First-principles data

With PBE, we obtain for Pt2Ni6GeSi7 [Pm] (-3% biaxial strain in the (001) plane, other dimensions held) a density of states within about 0.4 eV of the Fermi energy of 0.304 states/eV per atom, a strain-induced change in total energy of 31.46 meV/atom and an average in-plane stress (tensile positive) of -13.66 GPa. Calculations on SnSi$_{4}$Ge$_{5}$ [I-4m2, #119] (biaxial ε$_{∥}$ = +1.5%, (001) plane) with HSE06 yield a calculated energy band gap of 0.76 eV. Calculations on MgZnO2 [P4/mmm] (+3% uniaxial strain along [110], other dimensions held) with HSE06@PBE yield a calculated direct band gap of 4.217 eV. In experiments on MgZnO2 (alloy, P63mc), the band gap is 4.5 eV (film). Calculations on InVC$_{2}$ [P3m1, #156] (ε_[0001] = -2%, uniaxial) with PET-MAD-S 1.6 (machine-learned potential) yield a strain-induced change in total energy of 2.970 meV/atom and a stress along the uniaxial loading direction (positive for tension) of -3.320 GPa. Calculations on Hg$_{4}$S$_{3}$Se [P3m1, #156] with PBEsol (remark: without LO-TO splitting) yield a maximum zone-center phonon frequency (no LO-TO splitting) of 275 1/cm. Calculations on Cd$_{3}$Ag$_{3}$AsP$_{2}$ [P-6, #174] with PBEsol yield a density of states within about 0.2 eV of the Fermi energy of 0.323 states/eV per atom. With r2SCAN, we obtain for MnFe$_{2}$ [P-3m1, #164] (biaxial ε$_{∥}$ = -4.5%, (0001) plane) (remark: without LO-TO splitting) a maximum zone-center phonon frequency (no LO-TO splitting) of 291 1/cm. With LDA, we obtain for CaH$_{12}$O$_{6}$I$_{2}$ [P321, #150] (keeping the CaH$_{12}$O$_{6}$Br$_{2}$ lattice) (remark: doubtful) a hole effective mass (harmonic mean over directions) of 0.747 m_e.